First-principles data

At the DFT (r2SCAN) level, a neutral platinum antisite on the yttrium site in AlPt<sub>3</sub>Y<sub>2</sub>Si<sub>4</sub> (#115) (cell size N<sub>atoms</sub> = 30) shows a density of states within about 0.4 eV of the Fermi energy of 0.291 states/eV per atom.
According to r2SCAN+D3(BJ), ordered In<sub>0.75</sub>Ga<sub>0.25</sub>Se<sub>0.5</sub>S<sub>0.5</sub> (#6) has an electron band mass of 0.17 m0.
According to DFT (PBEsol), La3Au2As4 (C2/m) has a Debye temperature from elastic constants of 215.3 K.
According to DFT (LDA), a 2D sheet of ZnSnSSe (#156) (2-layer) has a hole effective mass m<sub>h</sub>* harmonically averaged over directions of 1.672 m0.
According to DFT (r2SCAN), a neutral aluminum antisite on the yttrium site (4-fold site) in Al<sub>2</sub>InY<sub>5</sub> (#69) (cell size N<sub>atoms</sub> = 32) has an average outward breathing displacement of the defect's nearest neighbours of -0.020 Å and a greatest distance moved by any host atom of 0.116 Å.
According to PBE0-1/3, a neutral argon interstitial defect in FeRbO<sub>6</sub>I (#149) (cell size N<sub>atoms</sub> = 27) has a computed width of the largest electronic gap close to E<sub>F</sub> of 4.878 eV, a computed energy of the lowest unoccupied state relative to the highest occupied state of 4.878 eV, a net spin magnetic moment per cell of 6 μB and a largest atomic spin magnetic moment of 1.939 μB.
At the optB86b-vdW level, the (110) surface of MgAg2TeSe4 (Imma) (13.9 Å film) (remark: doubtful: it includes the strain energy of another functional's geometry) shows a γ<sub>surf</sub> of 0.45 J m⁻².
According to PET-MAD-S 1.6 (machine-learned potential), the (010) HgAg<sub>2</sub>SiS<sub>3</sub>Te surface (#8) (film thickness 7.9 Å) has a γ<sub>surf</sub> of 0.23 J m⁻².
According to hybrid DFT (HSE06), a neutral tellurium vacancy (site 5 of 6) in a sheet of Bi<sub>5</sub>SbSe<sub>3</sub>Te<sub>6</sub> (30-atom supercell, elemental reference states) has a ΔE<sub>f</sub> of 1.74 eV.
According to DFT (PBEsol), a lithium-for-copper substitution (site 2 of 2) in CuTa<sub>2</sub>O<sub>6</sub> (copper(II) tantalate) (#71) (sublattice concentration 1/4) has a substitution energy E<sub>sub</sub> of -2.47 eV.
At the DFT (r2SCAN) level, the (010) CsC surface (#62) (film thickness 9.8 Å) (remark: doubtful: the cells may differ in a second way, such as a distortion that only some of them made, so their differences needn't come from the stated change) shows a computed direct band gap of 2.605 eV.
At the MACE-MPA-0 (machine-learned potential) level, GaScO<sub>3</sub> (#15) shows an enthalpy of formation of -2.87 eV per atom.
At the hybrid DFT (HSE06) level, the (110) CdKRbO<sub>2</sub> surface (#107) (film thickness 8.5 Å) shows a ⟨d<sub>NN</sub>⟩ of 2.275 Å, a height difference between the highest and lowest nuclei in the film of 5.923 Å and a shortest nearest-neighbor distance of 1.971 Å.
According to PET-OMat-S (machine-learned potential), ordered FeIn<sub>0.5</sub>Ga<sub>1.5</sub>Se<sub>4</sub> (#5) has a bulk modulus B of 34 GPa.
According to hybrid DFT (HSE06), the (001) surface of CaInF6 (Fm-3m) (8.6 Å film) has an E<sub>vac</sub> − E<sub>F</sub> of 11.21 eV.
At the DD-RSH-CAM level, MgCa<sub>2</sub>O<sub>3</sub> (#164) shows a computed width of the largest electronic gap close to E<sub>F</sub> of 7.585 eV and a computed energy of the lowest unoccupied state relative to the highest occupied state of 7.585 eV.
According to r2SCANh, a chromium-for-tin substitution in orthorhombic perovskite strontium stannate (#62) (sublattice concentration 1/8) (remark: doubtful) has a computed width of the largest electronic gap close to E<sub>F</sub> of 2.005 eV. In experiments on undoped SrSnO3 (orthorhombic perovskite, Pnma), the band gap is 4.27 eV (indirect).
According to SevenNet-l3i5 (machine-learned potential), ZrSr<sub>3</sub>Ba<sub>3</sub>O<sub>8</sub> (#12) has a cell volume per atom of 19.8 Å³/atom.
At the DFT (PBEsol) level, the (010) surface of Mn2Ag2AlS6 (C2/m) (10.1 Å film) shows a density of states within about 0.2 eV of the Fermi energy of 0.474 states/eV per atom, a degree of spin polarisation around E<sub>F</sub> of -16.17 % and a largest atomic spin magnetic moment of 3.074 μB.
At the hybrid DFT (HSE06) level, an aluminum-for-germanium substitution in Cs<sub>2</sub>GeF<sub>2</sub>Cl<sub>4</sub> (#139) (sublattice concentration 1/4) (remark: doubtful) shows a net spin magnetic moment per cell of 0.998 μB.
According to PBEsol+DMFT, a neutral sulfur vacancy (site 2 of 2) in MnTiZr<sub>2</sub>S<sub>6</sub> (#146) (cell size N<sub>atoms</sub> = 30) has a largest long-lived d-shell local moment in the paramagnetic state of 3.965 μB and a maximum instantaneous local moment of a d shell of 4.067 μB.
According to vdW-DF3-opt2, a 2D sheet of ordered Hf<sub>0.8</sub>Zr<sub>0.2</sub>S<sub>0.2</sub>Te<sub>1.8</sub> (#8) (2-layer) has an E<sub>vac</sub> − E<sub>F</sub> of 5.04 eV.
At the DFT (r2SCAN) level, the (010) GaIn<sub>2</sub>Sb<sub>3</sub> surface (#44) (film thickness 6.8 Å) shows an electron affinity of 4.45 eV.
At the DFT (PBEsol) level, a neutral lanthanum self-interstitial in W<sub>2</sub>ZnLa<sub>2</sub>Ba<sub>2</sub>O<sub>12</sub> (#148) (38-atom supercell, elemental reference states) shows a ΔE<sub>f</sub> of 2.36 eV.
At the MS0 level, an aluminum-for-zinc substitution (site 3 of 4) in Zn<sub>2</sub>MgO<sub>3</sub> (#38) (sublattice concentration 1/8) (remark: doubtful: it includes the strain energy of another functional's geometry) shows a substitution energy E<sub>sub</sub> of -2.37 eV.
At the B3PW91 level, a manganese-for-tellurium substitution in TeO<sub>3</sub> (tellurium trioxide) (#167) (25% Mn-doped) shows a computed width of the largest electronic gap close to E<sub>F</sub> of 1.691 eV, a computed energy of the lowest unoccupied state relative to the highest occupied state of 0.000 eV, a net spin magnetic moment per cell of 1 μB and a largest atomic spin magnetic moment of 2.605 μB. As measured, undoped TeO3 (R-3c) has an optical gap of 3.1 eV (at an unstated temperature, by diffuse reflectance).
At the DFT (r2SCAN) level, BaIn2Ga (Amm2) shows an a-axis lattice constant of 7.512 Å, a unit-cell edge length b of 5.074 Å, a c lattice constant of 12.04 Å, a ρ of 6.320 g/cm^3, a ⟨d<sub>NN</sub>⟩ of 3.054 Å and a shortest nearest-neighbor distance of 2.784 Å.
According to DFT (PBEsol), a molybdenum-for-vanadium substitution in VNbTa<sub>6</sub>C<sub>4</sub> (#156) (sublattice concentration 1/4) has an a-axis lattice constant of 3.080 Å, a c lattice constant of 19.49 Å, a mean distance between the dopant and its 3 nearest neighbours of 2.117 Å and an atomic volume change ΔΩ/Ω<sub>0</sub> of 0.346 %.
At the r2SCAN+rVV10 level, an Y2MnAsO8(100) slab (I-4m2, #119) (3.5 Å thick) shows a computed energy band gap of 1.46 eV.
At the WC level, HgZn3Te4 (Pmm2) shows a cell volume per atom of 30.5 Å³/atom.
According to PET-OMat-S (machine-learned potential), SnCr<sub>4</sub>S<sub>8</sub> (#216) has an enthalpy of formation of -0.63 eV per atom.
At the DFT (PBEsol) level, a neutral zirconium vacancy (site 1 of 3) in NbZr<sub>3</sub>HfN<sub>5</sub> (#160) (30-atom supercell, elemental reference states) shows a ΔE<sub>f</sub> of 2.90 eV.